Crystal; Symmetry; System; measured; Method; Remark; Result
Ga₂BAs₃; P3m1; (112̄0) facet, 5.8 Å film; -; r2SCAN; -; specific surface energy 0.66 J/m²
InGaBi₂; R3̄m; (112̄0) facet, 4.3 Å film; -; PW91; doubtful; DOS within ~0.2 eV of EF 0.434 states/eV per atom
InAlGa₂O₆; R3; -; -; PBE+D3(BJ); doubtful; hole effective mass (harmonic mean over directions) 1.659 m₀
RuCoNi; P3m1; -; -; PBE; -; formation energy 0.16 eV per atom
CaCdAsBr; P6̄m2; -; -; PBEsol; -; mean atomic volume 29.8 A^3/atom
WMoSe₄; P3̄m1; substitutional Br impurity at the Se site (site 2 of 4), 1 in 24; Mo0.5W0.5Se2 (monolayer, P63/mmc): optical gap 1.65 eV (monolayer, 12 K, photoluminescence); PBE+D3(BJ); -; "calculated maximum gap around the Fermi energy 0.423 eV; calculated E_LUMO − E_HOMO 0.000 eV"
CdNi₂Br₆; C2/m; -; -; LDA; doubtful: it includes the strain energy of another functional's geometry; formation energy -0.78 eV per atom
C15 ZrV₂; -; neutral Zr vacancy, 24-atom cell, V-rich; -; vdW-DF-cx; -; defect formation energy 4.13 eV
PdZnP₄; Pc; substitutional Cu impurity at the Pd site, 1 in 4; -; PBEsol; -; energy of substitution 1.37 eV
TiO₂; -; (100)-oriented film, about 14 Å thick, with S for the outermost O; -; PBE; -; ionization potential (IP) 6.28 eV
SrPd₂As₂; P4/mmm; -; -; r2SCAN+D3(BJ)-ATM; -; DOS within ~0.4 eV of EF 0.357 states/eV per atom
Ti₈C₅; R3̄m; substitutional N impurity at the C site (site 2 of 3), 1 in 10; -; PBE; -; DOS within ~0.4 eV of EF 0.491 states/eV per atom
BaTaS3; P63/mmc; (10-10) surface, 18.0 Å film; -; PBE; -; electron work function 3.01 eV
InGaSe₂; P3m1; nanosheet, 2 layers; -; PBE+D3(BJ); -; energy of cleavage 0.31 J/m²
LaNiSi₂; Cmcm; (001) facet, 4.1 Å film; -; r2SCAN+rVV10; -; DOS within ~0.2 eV of EF 0.683 states/eV per atom
LaTaO₄; C2/m; (001) facet, 14.2 Å film; -; PBEsol; -; "mean nearest-neighbour (NN) spacing 2.004 Å; distance between the top and bottom atomic planes of the slab 12.84 Å; separation of the closest pair of atoms 1.834 Å"
zincblende ZnSe; -; (110) facet, 8.0 Å film; surface energy 0.6 J/m² ((110) face, fracture energy, fracture experiments); PBE; -; specific surface energy 0.31 J/m²
Co₂AlO₄ spinel; -; -; -; PBE; -; max. atomic spin moment ms 2.745 μB
Hf₃NbN₄; Pm3̄m; substitutional O impurity at the N site (next to 6 Hf), 1 in 16; -; PBEsol; -; DOS within ~0.4 eV of EF 0.371 states/eV per atom
TiVO4; Cmmm; (100) surface, 13.0 Å film; -; AM05; -; "DOS within ~0.2 eV of EF 0.296 states/eV per atom; spin polarization near EF 96.22 %; max. atomic spin moment ms 0.958 μB"
NbGa₃; I4/mmm; (100) facet, 5.7 Å film; -; WC; doubtful: it includes the strain energy of another functional's geometry; specific surface energy 1.79 J/m²
LaCrAsS; P4/nmm; neutral La vacancy, 32-atom cell; -; HSE06; -; "net spin magnetization integrated over the cell 0.969 μB; max. atomic spin moment ms 3.350 μB"
TiSnS₂Se₂; C2/m; nanosheet, 2 layers; -; PBE; -; electron work function 5.90 eV
A7 Sb; -; (0001) facet, 14.7 Å film; -; PBE; -; specific surface energy 0.16 J/m²